Computed values

According to EAM (force field), the cubic Ti2MoPd (110) surface (Fm-3m) (t_film = 6.6 Å) has a surface formation energy of 1.52 J m-2.
According to DD-RSH-CAM+SOC, a substitutional Na impurity at the K site (Na(K)) in tetragonal potassium niobium oxide (P4mm) (1 out of 8) has a calculated widest band gap in the vicinity of the Fermi level of 3.870 eV and a calculated E_LUMO − E_HOMO of 3.870 eV.
According to LDA, the (10-10) surface of Zr6ZnSb2 (P-62m) (13.2 Å film) has a DOS near E_F (about ±0.2 eV) of 1.007 states/eV per atom.
According to r2SCAN, a substitutional Zn impurity at the In site (Zn(In)) in 3R-copper indium oxide (1 out of 7) has a unit-cell parameter a of 3.268 Å, a c-axis lattice parameter of 17.34 Å, an average bond length at the dopant site (6 nearest neighbors) of 2.137 Å and a relative change in volume per atom of -2.256 %.
At the mBEEF level, the orthorhombic BaZnSn2 (001) surface (Cmcm) (t_film = 9.5 Å) (remark: doubtful: it includes the strain energy of another functional's geometry) shows a surface formation energy of 0.56 J m-2.
At the PBEsol level, a substitutional Sn impurity at the As site (Sn(As)) in monoclinic In2Al2P3As (Cm) (1 out of 4) (remark: doubtful: the moment doesn't fit the electron count, so bands are partly filled on this k-mesh) shows a total spin moment m_s of the cell of 0.547 μB and a largest atomic spin magnetic moment of 0.071 μB.
According to HISS, trigonal NaIrS2 (P-3m1) has a calculated direct band gap of 3.079 eV.
At the PET-OMat-S (machine-learned potential) level, cubic TiMo2Al (F-43m) shows an atomic volume of 15.7 Å³ per atom.
Experiment gives LaScO3 (Pnma) a band gap of 6.0 eV (onset of optical conductivity). At the TPSS level, LaScO3 (P-6m2) shows a calculated direct band gap of 2.122 eV.
At the r2SCAN level, a neutral Se vacancy in NbSn2S4Se2 (C2/m) (27-atom cell) shows a DOS near E_F (about ±0.4 eV) of 0.283 states/eV per atom.
According to HSE06, a substitutional Cd impurity at the In site (Cd(In)) (site 1 of 2) in hexagonal Au13In3 (P-6m2) (1 out of 6) (remark: doubtful: it includes the strain energy of another functional's geometry) has an energy of substitution of 0.00 eV.
At the PET-OMAD-S (machine-learned potential) level, triclinic SrAsP2 (P-1) shows a bulk elastic modulus of 46 GPa.